Formula	Symmetry	System	Method	Remark	Result	experiment
1T-HfS$_{2}$	P-3m1	-	r2SCAN+D4	-	shear modulus G 24 GPa; Young's modulus (Y) 59 GPa	-
KAlO2	Fd-3m	-	DD-r2SCANH	-	difference between the lowest direct and fundamental band gaps (E$_{dir}$ − E$_{g}$) in DD-r2SCANH 0.00 eV	-
LiSn$_{2}$As$_{3}$	Cc	-	r2SCAN+rVV10	-	mean atomic volume 26.4 Å3/atom	-
Fe$_{5}$Co$_{4}$Ge	C2/m	dilute P impurity	r²SCAN	-	solution energy of P relative to its pure element -0.35 eV; solution energy of P at the solubility limit 0.50 eV; P solute misfit volume ΔV -3.5 Å^3	-
CuGeAsS	Pmm2	-	r²SCAN	-	D$_{calc}$ 4.98 g/cc; E$_{coh}$ 3.56 eV/atom; density of states at the Fermi level 0.197 per eV per atom	-
(111) W$_{2}$C surface	Pbcn	-	r²SCAN	-	surface energy σ 2.82 J/m2	-
tetragonal BaMoO$_{4}$	-	-	r2SCAN+rVV10	-	mean atomic volume 16.5 Å3/atom	volume 16.67 Å³/atom (298 K, diffraction)
Hf$_{4}$Zr$_{3}$N$_{8}$	C2/m	-	LDA	-	mean atomic volume 11.9 Å3/atom	-
AgCuIn$_{2}$Te$_{2}$Se$_{2}$	C2	-	HSE06	-	computed energy gap 0.78 eV	-
Ag$_{2}$CdSiTeS$_{3}$	Cm	Al dopant on a Si site	the study of a defect (r2SCAN, against HSE06's band edges)	-	defect formation energy for a midgap Fermi level, minimized over the allowed atomic chemical potentials 0.17 eV	-
DyAsTe	Pnma	-	the study of doping limits (r2SCAN, against HSE06's band edges)	-	n-type doping limit below the conduction band minimum -0.37 eV; p-type Fermi level limit above E$_{v}$ -0.48 eV	-
Hf$_{6}$Fe$_{5}$Ir	Cmmm	-	r²SCAN	-	shear modulus G 81 GPa; Young's modulus (Y) 210 GPa	-
PbZn$_{16}$Si$_{7}$O$_{40}$	Cm	-	HSE06	-	computed electronic band gap E$_{g}$ with SOC included 3.15 eV	-
Pd6Ag5Ga	Immm	-	r²SCAN	-	heat of formation -0.21 eV/atom	-
(011) ScHfAlSi$_{2}$ surface	Imm2	-	r²SCAN	-	surface energy σ 1.58 J/m2	-
ZnInAsSe	R3m	interstitial Pt atom	r2SCAN+rVV10, against HSE06's band edges	-	donor depth below E$_{c}$ 0.76 eV; deepest defect energy level (above the VBM or below the CBM, whichever is closer) 0.26 eV	-
Ca$_{2}$TaMoO$_{6}$	P2$_{1}$/c	-	r2SCAN+U+rVV10	-	K$_{0}$ 179 GPa	-
In3Se4	R-3m	(0001) surface	r²SCAN	-	H$_{2}$O adsorption energy ΔE$_{ads}$ in the molecular state from r2SCAN -0.12 eV	-
Nd$_{5}$Ni$_{2}$Bi	I4/mcm	-	r²SCAN	4f moments left out	maximum local magnetic moment 0.07 μ_B; μ_0M_s 0.02 T	-
Cu$_{8}$Au$_{2}$Si	C2/m	-	r²SCAN	-	heat of formation -0.03 eV/atom	-
(001) BaBe$_{2}$N$_{2}$ surface	I4/mcm	-	r²SCAN	-	valence band maximum below the vacuum level 1.23 eV	-
cubic Zn$_{2}$Ti$_{3}$O$_{8}$	-	-	r²SCAN	-	magnetic moment per atom 0.00 μ_B/atom	-
ErMoO$_{4}$Br	P-1	-	r²SCAN	-	mean atomic volume 17.4 Å3/atom	-
Bi$_{2}$O$_{2}$(SO$_{4}$)	C2/c	interstitial Zn atom	r2SCAN, against HSE06's band edges	-	donor depth below E$_{c}$ 1.31 eV; deepest defect energy level (above the VBM or below the CBM, whichever is closer) 1.31 eV	-